Computed values

With r2SCAN, we obtain for a sheet of 1T-SnSe2 (space group P-3m1) (5 layers) a computed VBM–CBM gap of 0.79 eV. In the lab, bulk SnSe2 (1T layered hexagonal (trigonal), P-3m1) shows a band gap of 1.0 eV (optical absorption).
Calculations on the (101) surface plane of Ni2KS2 (space group I4/mmm, #139) (7.3 Å thick layer) with PBE yield a surface energy σ of 0.31 J m-2.
Calculations on a sheet of Pb3SO6 (space group P21/m) (1 layer) with HSE06@PBE yield an electron affinity of 3.01 eV.
With PET-OMAD-S (machine-learned potential), we obtain for Al3Ga2P3As2 (space group Cm, #8) a G_H of 40.27 GPa and a Hill-averaged Young's modulus of 102.4 GPa.
Calculations on Te_As in AlGaNAs (space group R3m, #160) (1/7 substitution) with LDA yield a density of states within about 0.4 eV of the Fermi energy of 0.138 states/eV per atom.
Calculations on Pt2S2SeTe (space group Pm) with PBE+D3(BJ) yield a lattice parameter along the a axis of 4.728 Å, a b lattice parameter of 3.754 Å and a lattice parameter c of 6.505 Å.
Calculations on Ga_Ge in TiHfSiGe (space group Pmmm, #47) (12.5% Ga-doped) with PBEsol yield a density of states within about 0.4 eV of the Fermi energy of 0.589 states/eV per atom.
Calculations on V_Sn^0 (site 2 of 2) in SnSiC2 (space group P3m1, #156) (32-site supercell) with PBEsol (remark: doubtful: the moment doesn't fit the electron count, so bands are partly filled on this k-mesh) yield a total magnetization of the cell of 0.687 μB and a largest on-site spin moment of 0.149 μB.